Simulation summary

RbBa2TlI6 [R3] | PET-MAD-S 1.6 (machine-learned potential) | volume per atom: 54 Å³/atom
C3Si2Ta [P6_3mc] | MS-PBEl | volume per atom: 12 Å³/atom
chalcopyrite GeMgP2 | PBEsol | volume per atom: 22 Å³/atom
2H-NbS2 [P63/mmc], +2.4% biaxial strain in the (0001) plane | rVV10 | volume per atom: 20 Å³/atom
PbMgC2O6 [R-3] | HISS | volume per atom: 12 Å³/atom
Ag2Se3Si [Imm2] | SevenNet-l3i5 (machine-learned potential) | volume per atom: 25 Å³/atom
rhombohedral Bi2Te3 [R-3m], +3% axial strain in the [11-20] direction | HSE06+D3(BJ) | volume per atom: 33 Å³/atom; vs experiment: unstrained Bi2Te3 (R-3m): volume = 33.87 Å³/atom (diffraction)
AsFrNa2S4 [I-42m] | r²SCAN+D3(BJ) | volume per atom: 28 Å³/atom
MoP3TaV [Cm] | PBEsol | volume per atom: 14 Å³/atom
BrI [P2_1/c] | r²SCAN+D3(BJ) (remark: doubtful: it relaxed to a cell whose proportions differ from the given one's by over 8%) | volume per atom: 38 Å³/atom
spinel Ga2O4Zn [Fd-3m], -1.5% axial strain in the [110] direction | r²SCAN | volume per atom: 10 Å³/atom
GeIn2S [I-42d] | HSE06 | volume per atom: 28 Å³/atom
Hg2S4SeZn3 [Imm2] | rev-vdW-DF2 | volume per atom: 23 Å³/atom
chalcopyrite As2SiZn, pressure: 2 GPa | r²SCAN | volume per atom: 21 Å³/atom
Al3Co4Si [P4/mmm] | LDA (remark: doubtful) | volume per atom: 11 Å³/atom
Br4Cs2I2Th [C2/m] | r²SCAN | volume per atom: 43 Å³/atom
Ca2STe [P4/mmm] | HSE06 | volume per atom: 28 Å³/atom
Ge4S7Te [R3m] | PET-MAD-S 1.6 (machine-learned potential) | volume per atom: 21 Å³/atom
AlBeInSe3Te [P1], pressure: 3 GPa | PBEsol | volume per atom: 24 Å³/atom
CuGe3NiO8 [Cm], biaxially strained by -0.75% in the (100) plane | PBEsol | volume per atom: 10 Å³/atom
C5NbSi3Ta [P3m1], pressure: 1.5 GPa | LDA | volume per atom: 12 Å³/atom
AlGaTe5 [I-4] | rSCAN | volume per atom: 33 Å³/atom
Pt3W [Pmmm] | PET-OMAD-S (machine-learned potential) | volume per atom: 15 Å³/atom
Al5Mn [Amm2] | PBE0+SOC | volume per atom: 14 Å³/atom
CoRu7 [Fm-3m] | HSE06 | volume per atom: 13 Å³/atom
CMgSc3 [Pm-3m] | vdW-DF-cx | volume per atom: 19 Å³/atom
SbSnZn4 [P4/mmm] | vdW-DF2 | volume per atom: 26 Å³/atom
AgS [C2/m] | r²SCAN | volume per atom: 20 Å³/atom
O12Sc5WY [P1], biaxially strained by +2% in the (001) plane | r²SCAN | volume per atom: 12 Å³/atom
Ge2LaNi2Zr [P-3m1] | r²SCAN | volume per atom: 18 Å³/atom
MoW3 [Immm] | PET-OMAD-S (machine-learned potential) | volume per atom: 16 Å³/atom
Be3S3TeZn [R3m] | PBEsol+U | volume per atom: 17 Å³/atom